formula	space group	case	functional	remark	result	lab value
Ga6PN2As3	P31m, no. 157	-	PET-OMat-S (machine-learned potential)	-	G_VRH 46.66 GPa; VRH-averaged elastic modulus E 117.3 GPa; largest normal-mode wavenumber at the simulation cell's Brillouin-zone center 524.3 cm⁻¹; ΔH_mix relative to Ga2PAs (P3m1) and Ga2NAs (P3m1) -20.76 meV per atom	-
Ta2NbCo3Ge2Si	Amm2, no. 38	-	PBEsol	-	mean interatomic distance between tantalum and its 15 nearest neighbouring atoms 2.873 Å	-
In3GaS4	-	sheet	PBEsol	doubtful	ionization potential 6.4 eV	-
HfZrNbGeO8	Pm, no. 6	-	PBEsol	-	formation energy per atom -2.8 eV/atom	-
RuO2	P42/mnm, no. 136	neutral vacant O site (Va_O), 24-atom cell, Ru-rich	PBE	doubtful: it includes the strain energy of another functional's geometry	defect formation enthalpy ΔHf 2.0 eV	-
NaAg3Cl2Br2	P4mm	neutral Cl vacancy (next to 5 Ag and 1 Na), 32-atom cell, from the pure elements	MACE-MPA-0 (machine-learned potential)	-	defect formation enthalpy ΔHf 2.0 eV	-
BaAl2B2O7	R32, no. 155	-	r2SCAN	-	calculated bandgap 5.2 eV	optical gap 6.19 eV
CoNiO2	R-3m	Fe substituting for Ni, 1 in 7	PBE	-	a 2.908 Å; lattice constant c 15.27 Å; avg. dopant–NN distance (6 neighbors) 2.088 Å; relative change in volume per atom 0.582 %	-
ordered Si0.5Sn0.5(100)	Imm2, no. 44	8.4 Å film, hydrogen-capped	PBEsol	-	electron affinity χ 3.5 eV	-
AuCuSn2	P-6m2, no. 187	-	MACE-MPA-0 (machine-learned potential)	without LO-TO splitting	top zone-centre optical mode 203 cm⁻¹	-
TiPtSi(001)	Pnma, no. 62	7.4 Å film	PBE	-	WF 4.2 eV	-
Cd2HgSSe2(100)	Imm2, no. 44	8.5 Å film	r2SCAN	doubtful: it includes the strain energy of another functional's geometry	surface energy 0.3 J m⁻²	-
GeSi13	Cm, no. 8	neutral Ge-on-Si antisite defect (Ge_Si) (site 1 of 13), 42-atom cell	HSE06@PBE	-	calculated maximum gap around the Fermi energy 1.131 eV; calculated electronic gap between occupied and empty levels 1.131 eV	-
ordered Zr0.5Ti0.5Cu(110)	P4/mmm, no. 123	8.9 Å film	PBE	-	net magnetic moment μ 0.1 Bohr magnetons per atom	-
ordered Zr2Ga0.5Al0.5C	P-6m2, no. 187	neutral Al-on-Ga antisite defect (Al_Ga), 32-atom cell, from the pure elements	PBE	-	defect formation enthalpy ΔHf 0.3 eV	-
Si8Ge3C5	I-4m2, no. 119	-	PBEsol	-	average DOS within approximately ±0.4 eV of the Fermi level 0.168 states/eV per atom	-
B2 YCu	-	-	SevenNet-l3i5 (machine-learned potential)	-	K0 69 GPa	bulk modulus 70.5 GPa (single crystal, from single-crystal elastic constants)
Li3MnO2F2	Cmmm, no. 65	-	PBEsol	-	a 5.683 Å; lattice constant b 8.765 Å; lattice constant c 2.777 Å	-
Ba2ZrSnO6	Fm-3m	Nb substituting for Sn, 1 in 4	r2SCAN	-	calculated maximum gap around the Fermi energy 3.516 eV; calculated electronic gap between occupied and empty levels 0.000 eV	undoped BaZr0.5Sn0.5O3 (alloy, Pm-3m): band gap 4.2 eV (UV-vis diffuse reflectance at room temperature)
stishovite (SiO2)	P42/mnm, no. 136	F on the O site (F_O), 25% F	PBEsol0	doubtful	net spin magnetic moment per cell 0.167 μ_B; largest single-site spin moment (m_max) 0.046 μ_B	-
GaAl5P6	Pm, no. 6	neutral vacant P site (Va_P) (site 6 of 6), 24-atom cell, from the pure elements	PBEsol	-	defect formation enthalpy ΔHf 3.9 eV	-
ordered Zr0.5Ti0.5O2(110)	C2/m, no. 12	3.6 Å film	PBEsol	-	ionization potential 7.6 eV	-
Ag(0001)	R-3m, no. 166	14.2 Å film	r2SCAN	-	average DOS within approximately ±0.2 eV of the Fermi level 0.280 states/eV per atom	-
ordered SrHf0.25Zr0.25Ti0.5O3	I4/mmm, no. 139	-	LAK	doubtful: it includes the strain energy of another functional's geometry	ΔH_mix relative to Sr2HfTiO6 (P4/mmm) and Sr2ZrTiO6 (P4/mmm) 0.078 meV per atom	-
ScInGaAlO6	Cm, no. 8	-	PBE	doubtful: it includes the strain energy of another functional's geometry	ΔH_mix relative to ScGa2AlO6 (Cm) and ScIn2AlO6 (Cm) 40.82 meV per atom	-
SnO2(0001)	P3121, no. 152	8.3 Å film	HSE06+D3(BJ)	-	calculated Eg (direct) 3.472 eV	SnO2 (P42/mnm): band gap 3.6 eV (n-type)
ordered Sn0.25Ge0.25Si0.5O2	C2, no. 5	-	PBE	doubtful: it includes the strain energy of another functional's geometry	ΔH_mix relative to GeSiO4 (C2221) and SnSiO4 (C2221) 1.156 meV per atom	-
t-ZrO2(100)	-	9.1 Å film	CHGNet 0.3.0 (machine-learned potential)	-	surface energy 1.0 J m⁻²	ZrO2 (tetragonal, P42/nmc): mean surface energy 0.9 J/m² (powder, nanostructure, surface enthalpy, nanocrystalline, area from XRD crystallite size, oxide melt solution calorimetry)
Tl2O	-	N substituting for O in a sheet, 11.1% N	r2SCAN	-	distance between the outermost atomic planes 3.047 Å; avg. dopant–NN distance (6 neighbors) 2.544 Å; relative change in area per atom 0.879 %	-
NbW3S3Se4Te	Cm, no. 8	-	r²SCAN+rVV10	doubtful: it includes the strain energy of another functional's geometry	formation energy per atom -0.7 eV/atom	-
wurtzite InN(10-10)	P63mc, no. 186	9.2 Å film	PBEsol	-	surface energy 1.3 J m⁻²	-
InGaSe2	P-3m1	sheet, 1 layer	PBE+D3(BJ)	-	energy of cleavage 0.3 J m⁻²	-